First-principles data

cubic La2OsZn(1 1 0) surface [Fm-3m, cubic] / r2SCAN+rVV10 / work function φ 2.8 eV
orthorhombic Hf2N2Po(0 0 1) surface [Immm, orthorhombic] / r2SCAN+rVV10 / E_surf 0.6 J/m^2
LaTaC2 [C2/m] / r2SCAN / average volume per atom 16 Å³ per atom
orthorhombic CaCuLaSi2 [Cmcm, orthorhombic] / r2SCAN / magnetic moment per atom 0.0 Bohr magnetons per atom
monoclinic O2Se5W2 [C2/c, monoclinic] / r2SCAN+rVV10 / magnetic moment per atom 0.0 Bohr magnetons per atom
Ba2H2Te [I4/mmm] / HSE06 / computed E_g^dir 2.49 eV
monoclinic ordered K0.5Li1.5O [C2/m, monoclinic] / r2SCAN / formation energy per atom -1.7 eV/atom
tetragonal LiRuY2 [P4/mmm, tetragonal] / r2SCAN+rVV10 / average volume per atom 24 Å³ per atom
cubic Ca4N12P6Se [I-43m, cubic] / r2SCAN / magnetic moment per atom 0.0 Bohr magnetons per atom
orthorhombic LaN5Ni2Th2 [Immm, orthorhombic] / r2SCAN / formation energy per atom -1.2 eV/atom
rhombohedral Ba3Cu2Li3P2 [R3m, rhombohedral] / r2SCAN / formation energy per atom -0.6 eV/atom
GaP–AlP alloy (20% AlP) doped with Be to 10^17.72 cm⁻³, grown at 1000 °C, anion share 0.45 and a hydrogen partial pressure of 10^−1 bar, with a post-growth anneal at 550 °C / VASP (PBEsol) / log₁₀ of the free-hole density n_h in cm⁻³ 17.65 / acceptor energy level 0.0476 eV / decimal logarithm of the compensation charge density in cm⁻³ 13.06 / dopant supersaturation -1.13 eV
Mg3Pd [P63/mmc] / r2SCAN / average volume per atom 19 Å³ per atom; vs measured: Mg3Pd (P63cm): volume = 19.39 Å³/atom (293 K, diffraction)
tetragonal Al4Fe8U(1 1 0) surface [I4/mmm, tetragonal] / r2SCAN (remark: on (110), nearest to Fe) / DFT-r2SCAN reaction barrier for H2 dissociation starting from the free molecule and clean surface 0.17 eV / DFT-r2SCAN energy of side-by-side H2 dissociation products -0.99 eV / r2SCAN saddle-point energy for H2 dissociation 0.17 eV
YNbN2 [Cm] / PBE / formation energy per atom -1.4 eV/atom
tetragonal Al26Mn16Pb5 [P4/mmm, tetragonal] / r2SCAN (remark: the magnetic order is undecided) / highest magnetic moment on any atom 3.12 μB / magnetization 0.00 T / magnitude of the spin polarisation of the Fermi-level density of states 0.0 % / lowest energy among non-FM spin configurations, referenced to FM -23 meV per magnetic atom